DFT-r2SCAN predicts that Cu3La4Sb8 (space group I-42m, No. 121) has a volume of 27 Å³/atom.

DFT-r2SCAN gives Hf8Zr7ReO32 (space group P1) a volume of 11 Å³/atom.

r2SCANh gives NiZn16Tl15Li16S32 (space group P1, No. 1) a volume of 21 Å³/atom.

r2SCANh predicts that Cu2CaS2 (space group P-3m1, No. 164) has a volume of 17 Å³/atom.

DFT-r2SCAN gives In15Ag16AsSe16S16 (space group C2, No. 5) a volume of 26 Å³/atom.

DFT-r2SCAN gives α-quartz silica a volume of 13 Å³/atom. Experiment gives it a volume of 12.56 Å³/atom (diffraction).

DFT-r2SCAN predicts that SnPtTe (space group P213, No. 198) has a volume of 23 Å³/atom.

HSEsol predicts that Al8In3Sb12As (space group P1, No. 1) has a volume of 30 Å³/atom.

DFT-r2SCAN predicts that La3FeO6 (space group Cmc21) has a volume of 16 Å³/atom.

DFT-HSE06 predicts that Sc3O7As (space group R3m, No. 160) has a volume of 14 Å³/atom.

DFT-r2SCAN predicts that Ta32GaCa7O88 (space group P1, No. 1) has a volume of 13 Å³/atom.

r2SCAN+U gives Sr3Ca4Co4GeP8O32 (space group P1, No. 1) a volume of 13 Å³/atom.

r2SCAN+rVV10 gives Sb16Te3 (space group R-3m, No. 166) a volume of 31 Å³/atom.

DFT-r2SCAN gives Fe6Ge2B (space group P-62m, No. 189) a volume of 11 Å³/atom.

r2SCAN+D4 predicts that AlSb24As7S48 (space group Cm, No. 8) has a volume of 25 Å³/atom.

DFT-HSE06 predicts that ordered Mg0.2Zn0.8Te (space group I-4, No. 82) has a volume of 30 Å³/atom.

r2SCAN+rVV10 gives LuPrSe3 (space group Cmcm, No. 63) a volume of 26 Å³/atom. Experimentally, it has a volume of 25.67 Å³/atom (193 K, diffraction).

DFT-r2SCAN gives Sn2ZnSr3 (space group Pnma, No. 62) a volume of 34 Å³/atom.

DFT-r2SCAN gives PtPr2O4 (space group Cmce, No. 64) a volume of 15 Å³/atom.

r2SCAN+U gives KMnP3O9 (space group P-6c2) a volume of 14 Å³/atom.

DFT-r2SCAN predicts that Sn8Fe7ZnCu16Se32 (space group I-42m, No. 121) has a volume of 23 Å³/atom.

r2SCAN+rVV10 predicts that ReSn7Ag32Se32 (space group Cm, No. 8) has a volume of 24 Å³/atom.

DFT-r2SCAN predicts that Sc3InO (space group Pm-3m) has a volume of 17 Å³/atom.

DFT-r2SCAN gives KCuZrS3 (space group Cmcm) a volume of 22 Å³/atom.

DFT-PBEsol gives BaRuGa3 (space group Pm-3m) a volume of 22 Å³/atom.

r2SCAN+rVV10 gives MoIn15Se16S8 (space group Cm, No. 8) a volume of 32 Å³/atom.

r2SCAN+rVV10 gives Sr3InO (space group Pm-3m) a volume of 28 Å³/atom.

DFT-PBEsol gives Sc4Sr3O9 (space group R3, No. 146) a volume of 13 Å³/atom.

DFT-r2SCAN gives Sc2SeS2 (space group Fddd, No. 70) a volume of 22 Å³/atom.

r2SCAN+U predicts that K2Ni2TeO6 (space group C2/m) has a volume of 14 Å³/atom.

DFT-r2SCAN predicts that Ba3SeO6 (space group C2/m) has a volume of 16 Å³/atom.

r2SCAN+rVV10 predicts that Al2Y6N (space group Fm-3m, No. 225) has a volume of 24 Å³/atom.